First-principles data

Formula, Space group, Case, Theory, Result, measured
B2 AlNi, "Pm-3m, no. 221", -, DFT-PBE, average volume per atom 12.1 Å³ per atom, volume = 11.96 Å³/atom (diffraction)
B20 CoSi, "P2_13, no. 198", -1% biaxial strain in the (001) plane, PW91, average volume per atom 10.8 Å³ per atom, -
tetragonal ordered Sr0.5Ca0.5CuO2, "P4/mmm, no. 123", -2% biaxial strain in the (110) plane, DFT-PBEsol, average volume per atom 11.9 Å³ per atom, -
monoclinic ordered Mg0.375Zn0.625O, "Pm, no. 6", "+2% uniaxial strain along [001], other dimensions held", DFT (LDA), mh* (harmonic average over directions) 0.710 m_0; total energy per atom referenced to zero strain 2.656 meV/atom; uniaxial normal stress (compression negative) 4.025 GPa, -